SOGGA predicts that LiNbO₂ (lithium niobite) (space group P6₃/mmc) (-1% biaxial strain parallel to (10-10)) has a lowest optical phonon at the zone centre (negative if imaginary) of 77.04 cm⁻¹, a mean electronic relative permittivity of 8.566 and a long-wavelength refractive index (mean over directions) of 2.927.
MACE-MPA-0 (machine-learned potential) predicts that HfWN (space group P31m) has an elastic constant C44 of 61.87 GPa, a Poisson's ratio (Hill average) of 0.297, a longitudinal speed of sound in a polycrystal of 4.058 km/s, a transverse speed of sound in a polycrystal of 2.182 km/s and an elastic Debye temperature of 303.2 K.
SCAN+rVV10 predicts that Pt2NiGa (space group P4/mmm) (+6.75% shear strain between [001] and [100]) has a density of states within about 0.2 eV of the Fermi level of 0.412 states/eV per atom, a mean Fermi velocity of 3.659 10⁵ m/s, a spin polarisation near the Fermi level of -47.81 % and a largest spin moment on one atom of 0.761 μB.
HSE06 gives Cr₅FeIr₂N₂ (space group I4/mmm) (remark: doubtful) a volume of 13.0 Å³/atom.
HSE06 gives MoRh₆Si (space group P4/mmm) an energy of formation of -0.45 eV/atom.
MS1 gives CsClF₆ (space group R-3) an energy of formation of -1.11 eV/atom.
r²SCAN predicts that Hg₂Al₃GaSe₄ (space group Cm) has a volume of 28.0 Å³/atom.
EV93 gives BaSrCdMoO₆ (space group F-43m) a calculated smallest direct gap of 2.624 eV.
r²SCAN predicts that SrCa₂F₆ (space group P-31m) (+0.8% biaxial strain parallel to (0001)) (remark: without LO-TO splitting) has a top optical phonon of 390 cm-1.
PBEsol+D3(BJ) predicts that Ba2CdSb2 (space group Cmc21) has an energy of formation of -0.88 eV/atom.
GGA-PBEsol predicts that ZrIr₂In (space group Fm-3m) has a density of states within about 0.2 eV of the Fermi level of 0.968 states/eV per atom and a mean Fermi velocity of 3.046 10⁵ m/s.
r²SCAN gives Rh3Ru (space group Pm-3m) an energy of formation of 0.04 eV/atom.
GGA-PBEsol gives InP (indium(III) phosphide) (shear strain of +3.6% between the [001] and [110] directions) (remark: without LO-TO splitting) a top optical phonon of 298 cm-1. Experimentally, unstrained InP (zinc blende, F-43m) has a highest zone-centre phonon of 302 cm⁻¹ (confocal micro-Raman).
r2SCAN+D3(BJ) predicts that MoSTe (space group Cm) (+3% uniaxial strain along [010]) (remark: without LO-TO splitting) has a top optical phonon of 409 cm-1.
PET-OMAD-S+D3(BJ) (machine-learned potential) gives Li₂CaI₄ (space group Cmmm) an energy of formation of -1.71 eV/atom.
r2SCAN+rVV10 gives Al2ZrN2 (space group R-3m) a density of states within about 0.2 eV of the Fermi level of 0.219 states/eV per atom.